Q: What does r²SCAN give for Li2MgPd4Al [R-3m]?
A: The imaginary part of the interband dielectric function at 3 eV is 7.2 and the imaginary part of the interband dielectric function at 5 eV is 4.3.

Q: What does r²SCAN give for Y5Ag2Bi [I4/mcm]?
A: The density of states at the Fermi energy is 0.90 per eV per atom.

Q: What does r2SCAN+rVV10 give for C6H16AuBF4N4 [C2/c]?
A: The electron density-of-states effective mass is 4.6 mₑ, the effective density of states in the conduction band at 300 K is 2.4e+20 cm⁻³, the energy separation to the next conduction band is 1.68 eV, the valence-band hole effective mass is 0.76 mₑ, the effective hole mass for density of states calculations is 4.4 mₑ and the hole effective density of states (Nv) at 300 K is 2.4e+20 cm⁻³.

Q: What does r²SCAN give for La2 Mg1 P4 Rh3 [P-4m2]?
A: The volume is 18 Å³/atom.

Task: estimate the r²SCAN result for In6 Mg7 [R-3m].
Answer: C_abs/V of a small sphere in water (400–700 nm) 5.2 μm²/μm³ and C_abs/V of a small sphere in water (700–1350 nm) 1.1 μm²/μm³

Q: What does r²SCAN give for Ag1 Si1 Tm1 [P-62m]?
A: The real permittivity ε′ at 633 nm is 7.9 and the imaginary part of the relative permittivity at 633 nm is 18.

Q: What does r²SCAN give for La2InGe2 [P4/mbm]?
A: The lanthanum electric field gradient (Vzz) is 9.53 ×10²¹ V/m², the ηQ(La) is 0.35, the abs(CQ) for La is 47.4 MHz, the position of the highest-frequency peak in the lanthanum NQR spectrum is 10.0 MHz, the indium electric field gradient (Vzz) is -9.55 ×10²¹ V/m² and the ηQ(In) is 0.00.

Q: What does r2SCAN+rVV10 give for C5H7N5O6 [P-1]?
A: The formation enthalpy is -0.5 eV per atom.

Q: What does HSE06 give for lanthanum tungsten nitride [Pmc2_1]?
A: The calculated VBM–CBM gap is 1.1 eV.
As measured, LaWN3 (R3c) has a band gap of 1.2 eV (powder).

Q: What does r²SCAN give for C4 Sc5 Ta1 [C2/m]?
A: The R at λ = 450 nm is 32 %, the R at λ = 550 nm is 42 %, the R at λ = 633 nm is 50 % and the R at λ = 650 nm is 51 %.

Q: What does r²SCAN give for Cr2 Ga3 N3 V4 [C2/c]?
A: The density of states at the Fermi energy is 0.59 per eV per atom.

Task: estimate the r²SCAN result for Bi2 O8 Pm1 Pu1 [C2/m].
Answer: non-4f contribution to the total magnetic moment 0.00 μB per formula unit

Q: What does HSE06 give for KNaCaSn [F-43m]?
A: The calculated VBM–CBM gap is 1.1 eV.

Q: What does r2SCAN+U give for Mn4 O9 Ta2 [Cc]?
A: The electron effective mass at 22° from the normal to the bc plane is 4.5 mₑ, the electron effective mass along b is 4.7 mₑ and the conduction-band effective mass at 14° from [10−1] is 5.9 mₑ.

Task: estimate the r²SCAN result for La2Ni4Al3 [Cmce].
Answer: imaginary part of the interband dielectric function at 3 eV 15 and imaginary part of the interband dielectric function at 5 eV 8.8

Task: estimate the r2SCAN+rVV10 result for C9H10N2O5 [P-1].
Answer: calculated direct band gap 3.62 eV